Simulation summary

Calculations on MgRhNiIn [F-43m] with r²SCAN yield a volume of 15 Å³/atom. With r²SCAN, we obtain for LaPd2Ga [R-3m] a volume of 21 Å³/atom. With r²SCAN, we obtain for Zr3Ti2N5 [I4/mmm] a volume of 11 Å³/atom. With rev-vdW-DF2, we obtain for AsP3 [R3m] a volume of 20 Å³/atom. With rev-vdW-DF2, we obtain for Ba3PbO4 [P4mm] a volume of 20 Å³/atom. With GGA-PBEsol, we obtain for Pd5Ni [P4/mmm] a volume of 14 Å³/atom. With GGA-PBEsol, we obtain for Hf5C4N [C2/m] a volume of 12 Å³/atom. With r²SCAN, we obtain for Hf2NiC [Cmcm] a volume of 14 Å³/atom. With PET-OMat-S (machine-learned potential), we obtain for Hg2Zn3SeS2Te2 [Cm] a volume of 27 Å³/atom. With GGA-PBEsol, we obtain for Si2GeSn [Fmm2] a volume of 25 Å³/atom. With HSE, we obtain for NaLuO2 [I41/amd] a volume of 13 Å³/atom. Calculations on Mg3Pb4Se7 [C2/m] with r²SCAN yield a volume of 26 Å³/atom. With MACE-MPA-0 (machine-learned potential), we obtain for SrNiAs2 [Cmcm] a volume of 20 Å³/atom. With r²SCAN+rVV10, we obtain for Ni2ZnSn3Pb [Cm] a volume of 20 Å³/atom. Calculations on Bi2S2Te [C2/m] with PET-OMat-S+D3(BJ) (machine-learned potential) yield a volume of 28 Å³/atom. With EAM (force field), we obtain for Ag7Cu3 [P4mm] a volume of 16 Å³/atom. Calculations on Mg2PtAl [P63/mmc] with EAM (force field) yield a volume of 20 Å³/atom. With GGA-PBEsol, we obtain for ScCr2Te4 [C2/m] a volume of 25 Å³/atom. With PET-OMAD-S (machine-learned potential), we obtain for PbSnSe2 [Cmmm] a volume of 27 Å³/atom. Calculations on Co3PtCu3 [R3m] with r²SCAN yield a volume of 12 Å³/atom. With EAM (force field), we obtain for MgZrPd2 [Cmcm] (remark: doubtful: it relaxed to a cell whose proportions differ from the given one's by over 8%) a volume of 19 Å³/atom. With GGA-PBEsol, we obtain for La2Rh3Ge [P63/mmc] a volume of 18 Å³/atom. Calculations on gallium antimonate [C2/m] with r²SCAN yield a volume of 12 Å³/atom. With GGA-PBEsol, we obtain for RuPS [P21/c] a volume of 15 Å³/atom. Calculations on Cd2Si2As3P [C2] with r²SCAN yield a volume of 23 Å³/atom. With r²SCAN, we obtain for Ag2ZnSiO4 [I-4] a volume of 13 Å³/atom. Experiment gives Ag2ZnSiO4 (Pc) a volume of 12.98 Å³/atom (diffraction). Calculations on La2Bi2O4I3Br [I4mm] with PBEsol+D3(BJ) (remark: doubtful: it relaxed to a cell whose proportions differ from the given one's by over 8%) yield a volume of 23 Å³/atom. With HSE, we obtain for Rh3PtAl4 [Pmmm] a volume of 13 Å³/atom. Calculations on InSbS3 [Cm] with PET-OMat-S+D3(BJ) (machine-learned potential) yield a volume of 23 Å³/atom. With PET-OMAD-S (machine-learned potential), we obtain for Mg2ZnN2 [I4/mmm] a volume of 12 Å³/atom. Calculations on AuNiSb [F-43m] with MACE-MPA-0 (machine-learned potential) yield a volume of 19 Å³/atom. With GGA-PBEsol, we obtain for Ru3Ir2Ni [P3m1] a volume of 13 Å³/atom.